Calculated properties

orthorhombic GeO2Pb in #36, cell parameters taken from SnGeO2 by HSE06@PBE → theoretical electronic band gap 2.3 eV
trigonal ordered In0.25Ga0.75Se0.75S0.25 in #156, +3% strain applied along the [1-100] axis by r2SCAN+rVV10 → theoretical electronic band gap 0.8 eV
tetragonal MoNi in #123 by GGA-PBE → theoretical electronic band gap 0.0 eV
tetragonal AlBIn2Sb4 in #115 by GGA-PBE → theoretical electronic band gap 0.0 eV
rhombohedral AuCoIn2Li4 in #160 by r2SCAN+rVV10 → theoretical electronic band gap 0.0 eV
rhombohedral ordered Sr0.5Ca0.5O in #166, at a pressure of 6 GPa by GGA-PBEsol → theoretical electronic band gap 3.3 eV
B2 ruthenium aluminide, -3% strain applied along the [001] axis by DFT-LDA → theoretical electronic band gap 0.0 eV [experiment: unstrained RuAl (Pm-3m): band gap 0 eV (metallic, no gap)]
trigonal MoN4TaW2 in #156, ε_biax = +2.4% in the (0001) plane by r²SCAN → theoretical electronic band gap 0.0 eV
trigonal In2N3Y in #164 by r²SCAN → theoretical electronic band gap 1.4 eV
In2GaAlO6 in Cm, -1% biaxial strain in the (001) plane by GGA-PBEsol → theoretical electronic band gap 1.4 eV
SnSi7C8 in Pm by DFT-LDA → theoretical electronic band gap 1.6 eV
tetragonal HfO8Si2Sn in #119 by r2SCAN0 → theoretical electronic band gap 5.5 eV
spinel In2MnO4, ε_biax = +0.75% in the (001) plane by PBE+U → theoretical electronic band gap 0.9 eV
InGa3Se4 in P3m1 by GW (G0W0@PBEsol) → theoretical electronic band gap 1.2 eV
tetragonal O4TiW in #119, cell parameters taken from NbWO4 by GGA-PBEsol → theoretical electronic band gap 0.0 eV
trigonal Rh3Ru7 in #156, ε_biax = +3% in the (10-10) plane by GGA-PBEsol → theoretical electronic band gap 0.0 eV
tetragonal bismuth oxychloride in #129, at a pressure of 6 GPa by HSE06@PBE → theoretical electronic band gap 3.8 eV [experiment: BiOCl (P4/nmm) at ambient pressure: band gap 3.19 eV]
tetragonal GeMoSi in #107, ε_biax = +0.8% in the (001) plane by GGA-PBEsol → theoretical electronic band gap 0.0 eV
monoclinic AgW3 in #10, ε_biax = +3% in the (010) plane by r²SCAN → theoretical electronic band gap 0.0 eV
tetragonal Cs2I6InLi in #123 by PW91 → theoretical electronic band gap 0.0 eV
RbAgO in I4/mmm, on the lattice of KAgO by GGA-PBEsol → theoretical electronic band gap 1.4 eV
GaAl7P8 in Pm, -2% uniaxial strain along [010] by HSE → theoretical electronic band gap 2.3 eV
BaPbZr2O6 in Pmm2, +1% uniaxial strain along [010], other dimensions held by HSE06@PBE → theoretical electronic band gap 4.9 eV
orthorhombic bismuth tungstate in #41, +0.8% strain applied along the [001] axis by HSE06@PBE → theoretical electronic band gap 3.4 eV